{"compound": "C2Cl4N3P", "space_group": "Cmcm", "system": "-0.75% biaxial strain in the (010) plane", "method": "HSE06+D3", "atomic volume [Å³/atom]": 20.4}
{"compound": "Ba₅SnS₆", "space_group": "C2/m", "system": "+3% equibiaxial strain in (100)", "method": "DFT (PBEsol)", "atomic volume [Å³/atom]": 31.2}
{"compound": "Ba₂CdBi₂", "space_group": "Cmc2₁", "method": "hybrid DFT (HSE06)", "atomic volume [Å³/atom]": 40.2}
{"compound": "MgAl₂O₄ spinel", "space_group": "Fd-3m", "system": "-1.5% uniaxial strain parallel to [111]", "method": "DFT (r2SCAN)", "atomic volume [Å³/atom]": 9.3, "experimental value": "unstrained MgAl2O4 (Fd-3m): volume = 9.42 Å³/atom (diffraction)"}
{"compound": "ordered Ta₀.₂₅Nb₀.₇₅C", "space_group": "P2₁/m", "system": "P = 3 GPa", "method": "DFT (PBEsol)", "atomic volume [Å³/atom]": 10.9}
{"compound": "ordered MnSe₀.₂Te₀.₈", "space_group": "I-4m2", "method": "DFT (r2SCAN)", "remark": "not the ground state", "atomic volume [Å³/atom]": 31.0}
{"compound": "Ba₂ScN₄", "space_group": "I4/mmm", "method": "DFT (PBEsol)", "atomic volume [Å³/atom]": 17.3}
{"compound": "Ba₆Ni₅O₁₅", "space_group": "R32", "system": "P = 3 GPa", "method": "DFT (r2SCAN)", "atomic volume [Å³/atom]": 13.6}